Simulation summary

monoclinic BaBiO₃ (C2/m, No. 12)
functional: DFT-PBE
lattice constant a: 10.74 Å
lattice constant b: 6.216 Å
lattice constant c: 6.262 Å
density: 7.673 g/cm³
mean distance to the nearest neighbour: 2.286 Å
β of the conventional cell: 125.3 °
experimental value: a = 6.182, b = 6.136, c = 8.663 Å (monoclinic distorted perovskite, ceramic, 300 K, X-ray powder diffraction, on the paper's own axes); BaBiO3 (orthorhombic): density = 7.88 g/cm³

WNb₂C₃ (P-3m1, No. 164), at 5 GPa
functional: DFT-PBE
lattice constant a: 3.129 Å
lattice constant c: 7.657 Å
density: 10.37 g/cm³
mean distance to the nearest neighbour: 2.202 Å
shortest distance from Nb to its first shell of neighbours: 2.219 Å
longest distance from Nb to its first shell of neighbours: 2.233 Å

Ca₂FeGe₂O₇ (P-42₁m, No. 113)
functional: PBE+U
lattice constant a: 8.162 Å
lattice constant c: 5.217 Å

ErCrC₄ (Pbam, No. 55)
functional: DFT-PBE
lattice constant a: 6.783 Å
lattice constant b: 11.76 Å
lattice constant c: 3.112 Å

Si8GeCSn6 (Cm), +1.6% uniaxial strain along [001]
functional: DFT-PBE
lattice constant a: 14.23 Å
lattice constant b: 8.212 Å
lattice constant c: 8.165 Å
density: 4.330 g/cm³
mean distance to the nearest neighbour: 2.372 Å
shortest distance from C to its first shell of neighbours: 2.013 Å

Au₂CuSn₃ (Cm, No. 8), -2% biaxial strain in the (010) plane
functional: DFT (r2SCAN)
lattice constant a: 12.85 Å
lattice constant b: 4.414 Å
lattice constant c: 8.970 Å
density: 10.62 g/cm³
mean distance to the nearest neighbour: 2.667 Å
shortest distance from Au to its first shell of neighbours: 2.582 Å

Mg₂LaNiCu₈ (P6₃/mmc, No. 194)
functional: DFT-PBE
lattice constant a: 5.071 Å
lattice constant c: 16.22 Å

berthierite (FeSb2S4) (Pnma), -0.8% uniaxial strain along [100]
functional: DFT (r2SCAN)
remark: doubtful
lattice constant a: 11.22 Å
lattice constant b: 3.650 Å
lattice constant c: 13.90 Å
density: 4.987 g/cm³
mean distance to the nearest neighbour: 2.363 Å
shortest distance from S to its first shell of neighbours: 2.247 Å
experimental value: FeSb2S4 (Pnma): a = 11.423, b = 3.765, c = 14.174 Å (diffraction, on the paper's own axes); unstrained FeSb2S4 (berthierite, Pnma): density = 4.645 g/cm³ (calculated from X-ray cell)